Simulation summary

crystal	space group	system	method	remark	result	measured
Ga2Ge2Se	I41/amd	-	r²SCAN	-	volume 23.7 Å³ per atom	-
WSeS	P-6m2	carriers: holes	a thermal average over PBEsol's bands (fitted to HSE06's)	-	m*_h,cond (HSE06 bands) 0.606 mₑ	-
Zn4Si	P-3m1	no spin	r²SCAN	-	mass per unit volume 6.66 g/cc; energy of cohesion 1.97 eV per atom; electronic DOS g(E_F) 0.266 per eV per atom	-
Zn2AuInTe4	I-4	-	r²SCAN	-	BTE-calculated LTC along the a axis at 300 K using r2SCAN 1.04 W/mK; lattice contribution to the thermal conductivity along b at 300 K (Boltzmann transport, r2SCAN meta-GGA) 1.04 W/mK; c-axis lattice thermal conductivity at 300 K from the Boltzmann transport equation with r2SCAN 0.91 W/mK; phonon MFP at 50% of cumulative κ_L at 300 K from the Boltzmann transport equation with r2SCAN 17.1 nm; isotopically pure average lattice thermal conductivity at 300 K (r2SCAN, BTE) 1.01 W/mK; four-phonon scattering rate of heat-carrying phonons normalized to their total rate at 300 K (Boltzmann equation, r2SCAN functional) 30.3 %	-
Sc2Ti5O13	P-1	-	r²SCAN	-	volume 10.9 Å³ per atom	-
Cs12Cu5V6O24	P-1	-	r2SCAN+U	-	enthalpy of formation -2.06 eV per atom	-
BN	P63/mmc	-	r²SCAN	-	volume 9.4 Å³ per atom	volume 9.04 Å³/atom (diffraction)
Cd2NiO4	P4122	-	r2SCAN+U	-	mass per unit volume 6.89 g/cc; E_compound − E_competing phases 58 meV per atom	-
Ba11Cd6Sb12	C2/m	-	HSE06	-	computed bandgap energy 0.68 eV	-
Cs2KSb	F-43m	-	r2SCAN+rVV10	-	shear modulus G 8 GPa; Young's modulus 20 GPa	-
cubic BaPbO3	-	-	r²SCAN	-	enthalpy of formation -1.89 eV per atom	-
Ca2MgIrO6	P21/c	-	r2SCAN, at 300 K with vibrations	-	equilibrium volume at 300 K (r2SCAN + phonons) 11.62 Å³ per atom	-
Cu3CdO4	Pm-3n	temperature: 300, grain: 50	Boltzmann equation in PET-OMat, on a structure that the potential relaxed and DFT didn't	-	relative coherence contribution to the lattice thermal conductivity at 300 K (BTE, machine-learned potential) 10.64 %; 4ph share of the total scattering rate of heat-carrying phonons at 300 K (phonon BTE with an ML potential) 6.4 %; phonon mean free path at 50% cumulative lattice thermal conductivity at 300 K (BTE, machine-learning potential) 19.5 nm; phonon thermal conductivity along a at 300 K from the BTE with MLIP force constants 5.76 W/mK; lattice contribution to the thermal conductivity along b at 300 K (Boltzmann transport, ML interatomic potential) 5.76 W/mK; c-axis phonon thermal conductivity κ_ph at T = 300 K (Boltzmann transport equation, MLFF) 5.76 W/mK	-
Mg3HgTe4	P-43m	-	HSEsol	without LO-TO splitting	ω_max(Γ) 271 cm⁻¹	-
Pb4TeF6	R-3m	-	HSE06	-	computed direct band gap 3.16 eV	-
TlSbTe2	R-3m	-	rev-vdW-DF2	-	magnetization M 0.00 μB per atom	-
Y3AlGeSi4	I41md	-	r²SCAN	-	mass per unit volume 4.41 g/cc; E_compound − E_competing phases 97 meV per atom; energy of cohesion 4.85 eV per atom; electronic DOS g(E_F) 0.33 per eV per atom	-
Si(CN2)2	Pn-3m	(110) slab	r2SCAN+rVV10	-	surface energy per unit area 0.99 J m⁻²	-
IrPd2Ag	R-3m	-	r2SCAN, intrinsic part, bands filled at 300 K	-	r²SCAN intrinsic SHC for a spin current polarized along its flow direction 440 ħ/e S/cm; intrinsic spin Hall conductivity calculated with r²SCAN 674 ħ/e S/cm	-
Ta4CN	C2/m	(40-1) slab	r²SCAN	-	surface energy per unit area 2.96 J m⁻²	-
BaLaMoTcO6	Pc	-	r2SCAN+U with independent particles and r2SCAN+U's gap	-	spread in the absorption edge across light polarizations 0.05 eV; electronic contribution to the relative permittivity at the independent-particle level 6.54; α at λ = 589 nm 16.24 per μm; theoretical maximum solar cell efficiency for a film 30 nm thick 11.5 %	-
MgAg6Cd	Fm-3m	spin-orbit: if heavy	r²SCAN	-	electrical resistivity due to phonon scattering at 300 K in the direction of highest conductivity (r²SCAN plus any spin-orbit coupling correction) 3.37 micro-ohm cm; ρ_max/ρ_min over directions (r2SCAN, SOC-corrected where applicable) 1.00; phonon contribution to the resistivity at 77 K from Ziman's formula with the r2SCAN functional and any spin-orbit coupling (SOC) correction 0.66 micro-ohm cm; r2SCAN phonon-limited temperature coefficient of resistivity α at 300 K with any correction for spin-orbit coupling 0.348 % per K; electron transport relaxation time τ_tr at 300 K (Drude model, r2SCAN, incl. any SOC correction) 22.3 fs; plasma frequency ω_p (r²SCAN, with any spin-orbit correction) 8.07 eV	-
SiS2	Ibam	wavelength: 248, thickness: 2000, diameter: 50, bias: 3, gap: HSE06, bands: semilocal	AMSET (on r2SCAN's bands)	-	photodiode electron mobility μ_n 94.9 cm²/(V s); hole mobility in the photodiode 31.5 cm²/(V s)	-
Cs2AlOHF5	C2/m	element: O	BSE on r2SCAN	-	Bethe-Salpeter exciton binding energy E_b of the first O 1s absorption peak 7.6 eV; X-ray linear dichroism (XLD) at the oxygen K edge 17.71 Mb	-
Ca2(O2)Cl2	C2/m	(001) slab	r2SCAN+rVV10	-	E_vac − E_VBM 7.66 eV	-
Bi2PTe3I2Br	Cm	-	HSE06	-	computed direct band gap 1.49 eV	-
Ba3Al8SnTe16	C2	-	r²SCAN	-	mass per unit volume 4.66 g/cc; E_compound − E_competing phases 14 meV per atom; energy of cohesion 3.58 eV per atom	-
Fe5Co24	I-43m	-	r²SCAN	-	mass per unit volume 8.80 g/cc; E_compound − E_competing phases 61 meV per atom; energy of cohesion 4.73 eV per atom; electronic DOS g(E_F) 0.93 per eV per atom	-
RaPtH3	C2/c	(110) slab	r2SCAN+rVV10	-	surface energy per unit area 0.55 J m⁻²	-
ZnBeS2	I-42d	temperature: 300	r²SCAN	-	c-axis lattice thermal conductivity at 300 K from the Boltzmann transport equation with r2SCAN 21.04 W/mK	-
Dy3NiAl3Ge2	P-62m	(10-10) surface, no spin	r²SCAN	-	vacuum work function 3.07 eV	-
HgGa2SiAs4	I-42m	temperature: 300, grain: 50	Boltzmann equation in r2SCAN+rVV10	-	directionally averaged lattice thermal conductivity κ_L at 300 K from the r2SCAN phonon BTE 7.18 W/mK; lowest directional κ_L at 300 K (r2SCAN, phonon BTE) 6.43 W/mK; anisotropy factor κ_lat(max)/κ_lat(min) at T = 300 K from the BTE with the r2SCAN meta-GGA 1.18; average relative linewidth ⟨Γ/ω⟩ at 300 K from the r2SCAN phonon Boltzmann equation 0.95 %; relative coherence contribution to the lattice thermal conductivity at 300 K (BTE, r2SCAN) 1.07 %; average κ_lat (r2SCAN+vdW, 300 K, grain size 50 nm) 2.9 W/mK	-